Computed values

zinc-blende ZnS [F-43m]; r²SCAN0; Debye temperature (Θ_D) 366 K [measured: Debye temperature = 300 K (zincblende, 300 K)]
filled skutterudite CeFe₄P₁₂; optB86b-vdW; computed min. direct gap 0.51 eV [measured: band gap = 0.13 eV (filled skutterudite, single crystal, fit to activated behaviour)]
OsSb₂ [No. 58], structure relaxed at the r²SCAN level; G0W0@r²SCAN; computed min. direct gap 1.09 eV
Ba₂BiInSe₅ [No. 36]; PBE0; computed min. direct gap 2.79 eV
body-centered orthorhombic BeH₂; r2SCAN; volume per atom 8 Å3/atom [measured: volume = 8.09 Å³/atom (diffraction)]
β-SrCN₂ [No. 166], structure relaxed at the r²SCAN level; r²SCAN0; computed energy band gap 5.2 eV
powellite (CaMoO₄); RPBE; formation energy -2.4 eV per atom [measured: formation enthalpy = -1544.6 kJ/mol (298 K)]
α-SnSe; B3LYP; lattice parameter a 12.720 Å; length of lattice vector b 4.174 Å; length of lattice vector c 5.045 Å [measured: a = 11.5, b = 4.15, c = 4.44 Å (orthorhombic GeS-type layered (gamma phase), ceramic, 300 K, Pnma setting, powder XRD, on the paper's own axes)]